Calculated properties

[PBEsol] tetragonal Pb₂STe (P4/mmm): atomic volume = 29.8 Å³ per atom
[PET-MAD-S 1.6+D3(BJ) (machine-learned potential)] triclinic C₆H₂B₂F₂Se₄ (P-1): atomic volume = 16.2 Å³ per atom
[r2SCAN] In5SbAs4 (I4/mmm), at 0.5 GPa: atomic volume = 23.9 Å³ per atom
[HSE06] monoclinic La₅Sn₂O₁₂ (C2/m): atomic volume = 15.7 Å³ per atom
[HSE06] orthorhombic YBiO₂Se (Cmcm), +2.4% (100) biaxial strain: atomic volume = 18.5 Å³ per atom
[r2SCAN] orthorhombic Ba₅SrTi₄O₁₄ (Amm2), at 4.5 GPa: atomic volume = 13.6 Å³ per atom
[SevenNet-l3i5 (machine-learned potential)] cubic V₆CuCo (Pm-3): atomic volume = 12.7 Å³ per atom
[MACE-MPA-0+D3(BJ) (machine-learned potential)] tetragonal Bi₄Ge₃O₁₂ (I4/mmm): atomic volume = 12.2 Å³ per atom [experiment: Bi4Ge3O12 (I-43d): volume 15.22 Å³/atom (diffraction)]
[PBEsol] orthorhombic AuAgSn₄ (Imma) (remark: doubtful: it relaxed to a cell whose proportions differ from the given one's by over 8%): atomic volume = 24.8 Å³ per atom
[r2SCAN] tetragonal Ta₅Mn₄Ni (P4/mmm), +1% (001) biaxial strain: atomic volume = 14.3 Å³ per atom
[PBEsol] tetragonal NiPd₂Co (I4/mmm): atomic volume = 12.6 Å³ per atom
[r2SCAN] Zr2PbB (R-3m): atomic volume = 20.0 Å³ per atom
[PBEsol] orthorhombic In₃GaAlSb₅ (Imm2): atomic volume = 32.3 Å³ per atom
[PBEsol] trigonal Al₃B₃Sb₄As₂ (P3m1): atomic volume = 21.5 Å³ per atom
[r2SCAN] tetragonal Sc₄Ru₃Pd (I4₁/amd): atomic volume = 16.7 Å³ per atom
[PET-MAD-S 1.6 (machine-learned potential)] Cs2SnCl2At2 (I4/mmm), at 0.5 GPa: atomic volume = 42.6 Å³ per atom
[PET-OMat-S (machine-learned potential)] tetragonal Ge₁₃C (I-4m2): atomic volume = 22.0 Å³ per atom
[rVV10] As2TeSeBr2 (Pm), Pm order with 46% unlike pairs: atomic volume = 28.8 Å³ per atom
[PBEsol] rhombohedral Sc₄IrCoAu₂ (R-3m): atomic volume = 17.2 Å³ per atom
[CHGNet 0.3.0+D3(BJ) (machine-learned potential)] β-GaS, uniaxial strain ε = -1.5% along [11-20]: atomic volume = 20.6 Å³ per atom [experiment: unstrained GaS (P63/mmc): volume 21.57 Å³/atom (diffraction)]
[PET-OMat-S (machine-learned potential)] Zn4O3S (I-42m), -0.8% uniaxial strain along [110]: atomic volume = 14.0 Å³ per atom
[PBEsol] cubic Nb (Pm-3n): atomic volume = 17.9 Å³ per atom [experiment: Nb (Im-3m): volume 18.56 Å³/atom (diffraction)]
[PBEsol] Fe6Mg2SnPb3 (Imm2), at 9 GPa: atomic volume = 16.6 Å³ per atom
[r2SCAN] tetragonal MgHfTiAg (P4mm): atomic volume = 19.2 Å³ per atom